Computed values

When K3Ge(OH)S3·H2O [P-1] is calculated with HSE, the theoretical least direct gap is 4.50 eV and the theoretical band gap with spin-orbit coupling is 4.39 eV. As measured, it has a band gap of 3.7 eV (triclinic).
When the (20-23) surface of EuIn2 [P63/mmc] is calculated with r²SCAN, the surface energy is 0.85 J/m2.
We ran r²SCAN on tetragonal Mn6Ga2N [P4/mmm] and found that its largest atomic moment is 3.86 μB, its magnetisation is 0.72 T, its size of the spin polarisation at Fermi level is 2 % and its lead of parallel spins over the best other order is -81 meV per magnetic atom.
We ran G0W0 with spin-orbit coupling on tetragonal Hg2GeSe4 [I-4] and found that its theoretical band gap is 1.23 eV. In the lab, Hg2GeSe4 (I-4) shows a band gap of 1.17 eV (powder, UV-vis diffuse reflectance).
When tetragonal BiAlTeCl4 [I-4] is calculated with HSE, the theoretical band gap is 2.85 eV.
When orthorhombic Ba6Ag5 [Immm] is calculated with r²SCAN, the formation energy is -0.20 eV/atom.
When monoclinic SrIrO4 [C2/c] is calculated with r²SCAN, the formation energy is -1.61 eV/atom.
We ran r2SCAN, against HSE06's band edges on interstitial Zn in ZrSn2O6 [P-31m] and found that its defect's deepest level, from the nearer band edge is 0.99 eV.
When orthorhombic ScAsTe4 [Cmc21] (nonmagnetic calculation) is calculated with rev-vdW-DF2, the volume is 29.2 Å³/atom.
We ran r2SCANh on monoclinic Mg2ZnSe2S [P21] and found that its volume is 23.8 Å³/atom.
When hexagonal Ti2P [P-62m] is calculated with r²SCAN, the formation energy is -1.15 eV/atom.
When Ni3Ti-type HfPd3(20-21) is calculated with r²SCAN, the surface energy is 2.06 J/m2.
We ran r2SCAN+rVV10, against HSE06's band edges on an interstitial oxygen atom (O(i)) in monoclinic Cu2In2Te3S [C2] and found that its defect's acceptor level, above the valence-band top is 0.49 eV and its defect's deepest level, from the nearer band edge is 0.49 eV.
We ran r²SCAN on tetragonal Nb3As(110) [P42/n] and found that its work function is 3.42 eV.
When monoclinic Na2CN2 [C2/m] is calculated with r2SCAN+rVV10, the hole mass in the lightest direction is 2.70 mₑ, the hole mass in the heaviest direction is 5.00 mₑ, the distance from the holes' edge to the other spin's is 0.00 eV and the holes' distance to the next band at their edge is 0.21 eV.
We ran the study of a defect (r2SCAN, against HSE06's band edges) on Pt on B's site in B4C [Cm] and found that its defect's formation energy in mid-gap, under the growth that favours it is 5.19 eV.